Simulation summary

Ca₅PoSe₄ (I4/m, #87)
functional: HSE06 hybrid DFT
calculated minimum direct band gap: 3.15 eV
calculated band gap with SOC: 2.26 eV
calculated minimum direct band gap with spin-orbit coupling: 2.67 eV

melilite-type Ho₂Be₂GeO₇
functional: r2SCAN meta-GGA
remark: 4f levels left out
calculated minimum direct band gap: 5.28 eV

C₇H₇NO₃S (P1̄, #2)
functional: HSE06 hybrid DFT
calculated minimum direct band gap: 2.99 eV
calculated band gap with SOC: 2.91 eV

USbS4 (P2/m)
functional: r2SCAN+rVV10
calculated minimum direct band gap: 0.99 eV
calculated band gap with SOC: 0.73 eV

ordered NaGa₀.₅Al₀.₅S₂ (I4̄, #82)
functional: r2SCAN meta-GGA
calculated minimum direct band gap: 3.80 eV

orthorhombic Ca₃Mn₂O₇ (Cmc2₁, #36)
functional: HSE06 hybrid DFT
calculated minimum direct band gap: 2.68 eV
expt.: band gap 1.29 eV (polycrystal, 295 K, diffuse reflectance)

NaTlCrO₄ (P2₁/m, #11)
functional: HSE06 hybrid DFT
calculated minimum direct band gap: 3.98 eV
calculated band gap with SOC: 3.75 eV
calculated minimum direct band gap with spin-orbit coupling: 3.95 eV

BaBiTe₂F (P4/nmm, #129)
functional: HSE06 hybrid DFT
calculated minimum direct band gap: 1.09 eV
calculated band gap with SOC: 0.28 eV
calculated minimum direct band gap with spin-orbit coupling: 0.45 eV